r2SCAN run on K8Na3Tl13 (R-3m, rhombohedral), neutral Na on the Tl site (next to 4 K, 2 Na and 6 Tl), supercell size: 24 atoms finished: mean outward shift of the defect site's first shell of neighbours = 0.071 Å, largest shift of a host atom = 0.148 Å
MACE-MPA-0 (machine-learned potential) run on pyrochlore Lu2Ge2O7 (Fd-3m, cubic) finished: volume = 11.0 Å³/atom; vs experimental value: Lu2Ge2O7 (P41212): volume = 12.43 Å³/atom (diffraction)
HSE06 run on ordered Ta1.5Nb1.5WC2 (P3m1, trigonal), Pb incorporated on the Ta sublattice (site 2 of 3), sublattice concentration 1/12 finished: substitution energy = 4.63 eV
optB88-vdW run on Sc2Ta3C4 (C2/m, monoclinic), (001) surface, thickness t = 6.9 Å (remark: doubtful: it includes the strain energy of another functional's geometry) finished: surface energy = 1.90 J/m2
HSE06 run on Sr3RhN3 (P6_3/m, hexagonal), (0001) surface, thickness t = 5.3 Å finished: ionization energy = 2.73 eV
r2SCAN+D3(BJ) run on Pt2PdTe3Se3 (P31m, trigonal) finished: density of states within about 0.4 eV of the Fermi level = 0.315 states/eV per atom, energy of mixing from Pt2PdTe6 and Pt2PdSe6 in the P-31m structure = 8.061 meV/atom
r2SCAN+D3(BJ) run on TaSn3S2Se6 (P3m1, trigonal), neutral Se on the Sn site (site 3 of 3), supercell size: 48 atoms finished: mean outward shift of the defect site's first shell of neighbours = -0.011 Å, largest shift of a host atom = 0.050 Å
vdW-DF3-opt1 run on Na2ZnPH (P2_1/m, monoclinic), (010) surface, thickness t = 9.9 Å finished: calculated band gap = 1.62 eV
PBEsol run on YPtAl (Pnma, orthorhombic) finished: density of states within about 0.4 eV of the Fermi level = 0.548 states/eV per atom
r2SCAN run on Sr4GeS5 (I4, tetragonal), neutral vacancy on the Ge sublattice, 40-atom cell, chemical potentials of the pure elements finished: defect formation energy = 1.50 eV
HSE06 run on LiPbTeF (P4/nmm, tetragonal) finished: lattice constant a = 4.273 Å, lattice constant c = 9.646 Å, density = 6.803 g/cm³, mean distance to the nearest neighbour = 2.669 Å, mean distance from Li to its 8 nearest neighbours = 2.892 Å
r2SCAN run on ordered TaTi3Si2.5Ge1.5 (Pm, monoclinic), Mo incorporated on the Ta sublattice (next to 3 Ge, 5 Si, 2 Ta and 2 Ti), sublattice concentration 1/4 finished: lattice constant a = 8.723 Å, lattice constant b = 3.583 Å, lattice constant c = 8.818 Å, mean distance from the doped site to its 12 nearest neighbours = 2.820 Å, change in volume per atom = -0.587 %
MS-PBEl run on Ba3InSb2O9 (P-3m1), Cs substituting for Ba (site 1 of 2), 11.1% Cs finished: density of states within about 0.4 eV of the Fermi level = 0.041 states/eV per atom
PBEsol+DMFT run on TiPtAu (I4mm, tetragonal) finished: largest lasting moment of a d shell in the paramagnet = 0.106 μB, largest instantaneous moment of a d shell = 1.570 μB, mass enhancement of the quasiparticles = 1.119
HSE06 run on Ca2PdZn7 (C222, orthorhombic), Sr incorporated on the Ca sublattice, sublattice concentration 1/6 (remark: doubtful) finished: density of states within about 0.4 eV of the Fermi level = 0.335 states/eV per atom
r2SCAN run on InSb-IV (Cmcm, orthorhombic) finished: calculated band gap = 0.00 eV; vs experimental value: InSb (F-43m): band gap = 0.16 eV